[PBE] BaH4Sr (space group P4/mmm, #123): mean atomic volume = 19 Å^3/atom
[SevenNet-l3i5 (machine-learned potential)] MgNi2-type Co2Ti: mean atomic volume = 12 Å^3/atom [experiment: Co2Ti (Fd-3m): volume = 12.55 Å³/atom (diffraction)]
[AM05] AgK2Te4V (space group Fddd, #70): mean atomic volume = 34 Å^3/atom
[MACE-MPA-0 (machine-learned potential)] Cu4S4Ti (space group I-42m, #121), at a pressure of 20 GPa: mean atomic volume = 15 Å^3/atom
[PBE+U] MgMnO6Zr2 (space group R3, #146): mean atomic volume = 12 Å^3/atom
[PBE] tetragonal PSn, -1% (001) biaxial strain: mean atomic volume = 22 Å^3/atom
[CHGNet 0.3.0 (machine-learned potential)] BaO6SrTi2 (space group Fm-3m, #225), +2.4% (110) biaxial strain: mean atomic volume = 13 Å^3/atom
[LDA] 2H-SiC (space group P63mc): mean atomic volume = 10 Å^3/atom [experiment: volume = 10.34 Å³/atom (diffraction)]
[PET-OMAD-S (machine-learned potential)] Mg2STe3Zn2 (space group Pm, #6): mean atomic volume = 28 Å^3/atom
[PET-OMat-S (machine-learned potential)] ClKO4 (space group F-43m, #216): mean atomic volume = 19 Å^3/atom [experiment: volume = 17.37 Å³/atom (diffraction)]
[MACE-MPA-0 (machine-learned potential)] Mn2HgSn (space group Pmmm), +3% biaxial strain in the (100) plane: mean atomic volume = 19 Å^3/atom
[PBE] InAl2Sb3 (space group P3m1): mean atomic volume = 32 Å^3/atom
[PBE] LiSbSe2 (space group I4_1/amd, #141), +1.5% (100) biaxial strain: mean atomic volume = 24 Å^3/atom
[PBEsol] C5HfTa4 (space group R-3m, #166), +0.5% (0001) biaxial strain: mean atomic volume = 11 Å^3/atom
[PBEsol] BrNNa2 (space group P-6m2, #187): mean atomic volume = 21 Å^3/atom
[PET-OMat-S (machine-learned potential)] AuBi (space group P4/mmm, #123): mean atomic volume = 24 Å^3/atom
[MACE-MPA-0 (machine-learned potential)] ScMnCo (space group Amm2), +2% biaxial strain in the (100) plane: mean atomic volume = 14 Å^3/atom
[PBE] Cd2ClSb (space group R-3m, #166): mean atomic volume = 28 Å^3/atom
[r2SCAN] Mo6PtRh (space group P4/mmm, #123): mean atomic volume = 15 Å^3/atom
[Stillinger-Weber (force field)] S3TeZn4 (space group P3m1, #156): mean atomic volume = 22 Å^3/atom
[WC] β-quartz O2Si, [0001] axis strained uniaxially by +0.5%: mean atomic volume = 14 Å^3/atom [experiment: unstrained O2Si (P6222): volume = 13.23 Å³/atom (diffraction)]
[PBEsol] AlAs4In3 (space group Cm, #8), -1.5% (001) biaxial strain: mean atomic volume = 26 Å^3/atom
[rev-vdW-DF2] Sb2Se3 (space group C2/m, #12): mean atomic volume = 27 Å^3/atom [experiment: Sb2Se3 (Pnma): volume = 26.92 Å³/atom (diffraction)]
[LDA] AlFe (space group Pm-3m, #221), +0.8% (001) biaxial strain: mean atomic volume = 11 Å^3/atom [experiment: unstrained AlFe (Pm-3m): volume = 12.32 Å³/atom (diffraction)]